hexagonal cesium nickel fluoride by r2SCAN+U (remark: the magnetic order is undecided) => largest local moment 1.73 μB, magnetisation μ0M 0.27 T, E(lowest non-FM order) − E(FM) 0.0 meV per magnetic atom [measured: ordered moment = 2.26 μB (for Ni, neutron diffraction); CsNiF3 (phase not stated): saturation moment per atom = 0.12 μB (4.2 K, not the form ordering near 2.7 K)]
CdCN2 (R-3m) by r²SCAN => G 24 GPa, modulus of elasticity 65 GPa
GeSbSe (C2/m), (100) face by r2SCAN+rVV10 => ionization potential (IP) 4.77 eV
SrY2Te4 (P2/m) by r²SCAN => G 21 GPa, modulus of elasticity 52 GPa
Ca5Al2Sb6 (Pbam) by r2SCAN+rVV10 => ΔEf -0.95 eV/atom
YCo2GaC (Cmcm) by GGA-PBEsol => ΔEf -0.44 eV/atom
CaCd2P2 (P-3m1) by HSE => theoretical band gap Eg 1.65 eV [measured: band gap = 1.58 eV (powder, photoluminescence)]
antiperovskite K3OBr by r²SCAN => B0 23 GPa